With r2SCAN, we obtain for orthorhombic intermetallic Ca₃Pt (space group #63) a theoretical density of 4.26 g/cc, an energy relative to the most stable decomposition products of 11 meV/atom, a cohesive energy of 3.62 eV atom⁻¹ and a density of states at the Fermi level of 0.46 per eV per atom.
Calculations on orthorhombic AlLiSe₄Si (space group #23) with r2SCAN+rVV10 yield a frequency of the softest optical mode at the Brillouin-zone center of 59 cm-1, a highest Γ-point phonon frequency including LO–TO splitting of 476 cm-1 and a mean polar phonon frequency of 233 cm-1.
Calculations on trigonal potassium barium copper phosphide (KBaCu₂P₂) (space group #164) with r2SCAN+rVV10 yield a calculated bandgap of 0.0 eV.
With r2SCAN, we obtain for ZrTcCoZn (space group F-43m) a largest atomic magnetic moment of 1.14 Bohr magnetons, a magnetisation μ0M of 0.32 T, an absolute value of the spin polarization at EF of 62 % and an E(lowest non-FM order) − E(FM) of 6 meV per magnetic atom.
Calculations on orthorhombic calcium zinc arsenide (CaZnAs₄) (space group #22) with r2SCAN yield a theoretical density of 4.39 g/cc, an energy relative to the most stable decomposition products of 93 meV/atom and a cohesive energy of 2.97 eV atom⁻¹.
With r2SCAN+rVV10, we obtain for tetragonal intermetallic Rb₂Hg₃PbBi₄ (space group #99) a total magnetic moment per atom of 0.0 μB/atom.
Calculations on trigonal KSbF₆ (potassium hexafluoroantimonate) (space group #149) with PBEsol yield a theoretical density of 2.91 g/cc. As measured, KSbF6 (cubic, Ia-3) has a density of 3.457 g/cm³.
Calculations on orthorhombic Rb₂SnO₃ (rubidium stannate) (space group #36) with optB86b-vdW yield an E_f of -1.8 eV atom⁻¹.
With r2SCAN, of the electrons alone, at long wavelengths, we obtain for Rb2CdF4 (space group I4/mmm) a birefringence Δn of 0.002 and a RI of 1.473.
With G0W0@r2SCAN (with r2SCAN's spin-orbit coupling added), we obtain for orthorhombic cadmium diphosphide a calculated lowest direct G₀W₀ quasiparticle gap including SOC of 2.48 eV and a calculated Eg,dir − Eg (G0W0+SOC) of 0.33 eV.
Calculations on hexagonal C₃N₄ (carbon nitride) (space group #187) with r2SCAN+rVV10 yield an E_f of 0.3 eV atom⁻¹.
With r2SCAN, we obtain for tetragonal intermetallic Hf₂CuAl₅ (space group #123) a total magnetic moment per atom of 0.0 μB/atom.
With optB88-vdW, we obtain for tetragonal barium rhodium germanide (BaRhGe) (space group #129) a total magnetic moment per atom of 0.0 μB/atom.
With r2SCAN+rVV10, we obtain for Na3BP2 (space group R-3c) a V/N of 22 Å^3/atom. In the lab, Na3BP2 (P21/c) shows a volume of 23.12 Å³/atom (diffraction).
With r2SCAN, we obtain for monoclinic lithium hafnium molybdenum nitride (Li₁₀Hf₂MoN₈) (space group #11) a high-frequency dielectric constant ε∞ (r2SCAN) of 5.50.
With r2SCAN+rVV10, we obtain for α-CsReO4 (space group I41/amd) an E_f of -2.1 eV atom⁻¹. In experiments on CsReO4 (Pnma), the formation enthalpy is -1.859 eV/atom (298 K).
With r2SCAN+rVV10, we obtain for PtO2 (space group R-3m) a theoretical density of 10.65 g/cc, an energy relative to the most stable decomposition products of 77 meV/atom and a cohesive energy of 4.53 eV atom⁻¹. As measured, PtO2 (P-3m1) has a density of 10.2 g/cm³.
Calculations on rhombohedral ordered Cs₀.₅Rb₀.₅PbF₃ (space group #146) with at 0 K, r2SCAN yield a max. clamped EO coefficient rij of 9.70 pm/V, a maximum n³r (clamped) of 43.2 pm/V and a clamped (n³r/ε)_max with ε along the field of 3.40 pm/V.
Calculations on hexagonal niobium nickel antimonide (NbNi₆Sb) (space group #187) with phonons alone in PBEsol, at 300 K yield an electron mean free path at 300 K of 5.1 nm.
With r2SCAN+rVV10, we obtain for trigonal sodium platinum iodide (Na₂PtI₆) (space group #162) an E_f of -0.7 eV atom⁻¹.
With r2SCAN+rVV10, we obtain for triclinic copper molybdenum sulfide (CuMo₃S₄) (space group #2) a ħω_p (largest principal component) of 1.97 eV and a ħω_p,max − ħω_p,min of 0.40 eV.
Calculations on La7Mo7O30 (space group R-3) with r2SCAN+U yield an E_f of -2.8 eV atom⁻¹.
Calculations on elpasolite ErF₆NaRb₂ with r2SCAN yield a V/N of 17 Å^3/atom.
With r2SCAN, we obtain for hexagonal samarium iridium boride (SmIr₃B₂) (space group #191) a V/N of 14 Å^3/atom.
With r2SCAN, we obtain for tetragonal lanthanum cobalt silicide (LaCoSi₃) (space group #107) a V/N of 17 Å^3/atom.
With r2SCAN, we obtain for hexagonal scandium iron germanide (ScFeGe) (space group #189) a largest atomic magnetic moment of 2.79 Bohr magnetons, a magnetisation μ0M of 0.00 T, an absolute value of the spin polarization at EF of 0.0 % and an E(lowest non-FM order) − E(FM) of -9 meV per magnetic atom. Measurements on it find an ordered moment of 0.53 μB (for Fe, at 4 K, by neutron diffraction, on a single crystal).
Calculations on rhombohedral lithium barium magnesium silicide (Li₂BaMg₂Si₂) (space group #166) with r2SCAN yield a V/N of 23 Å^3/atom. In the lab, Li2BaMg2Si2 (R-3m) shows a volume of 22.52 Å³/atom (293 K, diffraction).
Calculations on cubic barium titanium tin oxide (Ba₂TiSnO₆) (space group #225) with HSE06 yield a total magnetic moment per atom of 0.0 μB/atom.
Calculations on cubic intermetallic YMgZn₂ (space group #225) with r2SCAN yield a total magnetic moment per atom of 0.0 μB/atom.
Calculations on triclinic C₄CaCdN₄Se₄ (space group #2) with r2SCAN (remark: without LO-TO splitting) yield a highest Γ-point phonon frequency of 2161 cm-1.
Calculations on cubic lithium iron aluminum silicide (LiFeAlSi) (space group #216) with r2SCAN yield a theoretical density of 4.10 g/cc, an energy relative to the most stable decomposition products of 146 meV/atom, a cohesive energy of 3.76 eV atom⁻¹ and a density of states at the Fermi level of 0.57 per eV per atom.
With r2SCAN, we obtain for orthorhombic potassium copper vanadium sulfide (K₂CuVS₄) (space group #70) a V/N of 25 Å^3/atom.